{"compound": "ilmenite-type zinc metatitanate", "system": "(0001) surface plane, film thickness 9.2 Å", "experiment": "bulk ZnTiO3 (R-3): band gap 3.1 eV", "method": "PBEsol", "theoretical band gap [eV]": 3.18}
{"compound": "monoclinic HfSSe", "space_group": "Cm", "system": "2D sheet, 1L", "method": "rev-vdW-DF2", "theoretical band gap [eV]": 0.67}
{"compound": "Al5GaAs6", "space_group": "P31m", "system": "(10-10) surface, 6.1 Å film", "method": "HSE06@PBE", "theoretical band gap [eV]": 1.55}
{"compound": "Y3AlN4", "space_group": "R-3m", "system": "(11-20) surface, 5.0 Å film", "method": "PBE", "theoretical band gap [eV]": 0.26}
{"compound": "SrMg2Bi2", "space_group": "P-3m1", "method": "HSE06", "theoretical band gap [eV]": 1.12}
{"compound": "monoclinic Ga2PAs", "space_group": "Cm", "experiment": "Ga2PAs (alloy, F-43m): band gap 2.0 eV (300 K)", "method": "GW (G0W0@PBE)", "theoretical band gap [eV]": 1.63}
{"compound": "monoclinic Cs4Pb4Br11Cl", "space_group": "Pm", "method": "r2SCAN0", "theoretical band gap [eV]": 4.68}
{"compound": "monoclinic NiPt3GeSi3", "space_group": "Pm", "method": "PBEsol", "theoretical band gap [eV]": 0.00}